In3Al2P5 (Imm2); r2SCAN; mean atomic volume: 23 Å³/atom
NbSnS2Se2 (P-3m1); HSE06+D3(BJ); B_0: 50 GPa
chalcopyrite copper indium disulfide; HSE06; computed bandgap energy: 1.3 eV [measured: band gap = 1.5 eV (optical absorption and thermoreflectance)]
K2InF5 (#123); PET-MAD-S 1.6 (machine-learned potential); lowest zone-center optical phonon frequency (negative if imaginary): -67.81 cm⁻¹
KLiZrF6 (#149); PBEsol; C33: 32.08 GPa; C44: 12.82 GPa; Voigt-Reuss-Hill Poisson ratio ν_VRH: 0.295; speed of sound (longitudinal, polycrystalline): 3.807 km/s; polycrystalline transverse sound velocity: 2.054 km/s; elastic-constant Debye temperature T_D: 270.6 K
Al5AsSb4 (I-4m2); r2SCAN; mean atomic volume: 28 Å³/atom
CaHfN2 (I-42d); MACE-MPA-0+D3(BJ) (machine-learned potential) (remark: doubtful: it relaxed to a cell whose proportions differ from the given one's by over 8%); C44: 62.63 GPa; Voigt-Reuss-Hill Poisson ratio ν_VRH: 0.342; speed of sound (longitudinal, polycrystalline): 5.294 km/s; polycrystalline transverse sound velocity: 2.592 km/s; elastic-constant Debye temperature T_D: 341.1 K
ZrIr2Zn (Fm-3m); r2SCAN; mass density: 14.36 g cm⁻³; nearest-neighbor distance averaged over all atoms: 2.729 angstrom; unit cell dimension a: 6.302 angstrom; average of the 8 shortest interatomic distances from the Ir site: 2.729 angstrom